Computed values

formula & space group & functional & result & expt. \\
\hline
AuBe12 & I4/mmm & GGA-PBE & net transport spin polarization along the majority-spin direction 0.0 % & - \\
tetragonal ordered Hf₀.₅Zr₁.₅Sb & P-4m2 & r²SCAN & volumetric mass density 8.57 g/cm3; cohesion energy 5.44 eV per atom; electronic density of states at the Fermi level N(E_F) 0.593 per eV per atom & - \\
HfTcSb & Pnma & r²SCAN & net spin moment 0.00 μ_B/atom & - \\
tetragonal YPd₂BeSi & I4mm & r²SCAN & volumetric mass density 7.01 g/cm3; E_compound − E_competing phases 73 meV per atom; electronic density of states at the Fermi level N(E_F) 0.54 per eV per atom & - \\
orthorhombic germanium selenide (GeSe) & Pmmn & optB86b-vdW & volumetric mass density 5.59 g/cm3; E_compound − E_competing phases 10 meV per atom & GeSe (orthorhombic, Pnma): density 5.6 g/cm³ (298 K) \\
cubic LiLu₂Al & Fm-3m & r²SCAN & volumetric mass density 7.15 g/cm3; E_compound − E_competing phases 27 meV per atom; cohesion energy 3.67 eV per atom; electronic density of states at the Fermi level N(E_F) 0.59 per eV per atom & - \\
cubic Cs₂TlAgF₆ & Fm-3m & HSE06 & calculated bandgap 2.39 eV & - \\
monoclinic Cs₃InGa₂S₆ & C2/c & a learned potential, harmonic, on a structure that the potential relaxed and DFT didn't & lowest Γ-point optical phonon frequency from a machine-learned potential (negative if imaginary) 24 1/cm; MLIP highest zone-center phonon frequency without the non-analytical correction 384 1/cm; MLIP-predicted frequency of the softest cell-doubling mode (negative for an unstable mode) 12 1/cm; wavenumber of the largest imaginary mode from a machine-learned force field (written as negative, 0 if absent) 0 1/cm; highest phonon frequency from a machine-learned interatomic potential 387 1/cm; average vibrational frequency calculated with a machine-learned force field 168 1/cm & - \\
trigonal ThCu₂P₂ & P-3m1 & r²SCAN & electronic dielectric constant 20.87; min ω_opt(Γ) 85 1/cm; maximum phonon frequency ω_max at Γ (with NAC) 336 1/cm; 1/ε_∞ − 1/ε_0 0.0143 & - \\
CaF2-type PtGa₂ & - & r²SCAN, for the best-conducting or the mean polarisation & energy of the first plasmon for the polarisation of highest conductivity or averaged over polarisations 14.85 eV & - \\
orthorhombic ordered In₀.₅Ga₀.₅Se & Pmn2₁ & r²SCAN+rVV10 & net spin moment 0.00 μ_B/atom & - \\
hexagonal titanium carbide (TiC) & P6₃/mmc & r²SCAN & volume 10.3 A^3/atom & TiC (Fm-3m): volume 10.13 Å³/atom (diffraction) \\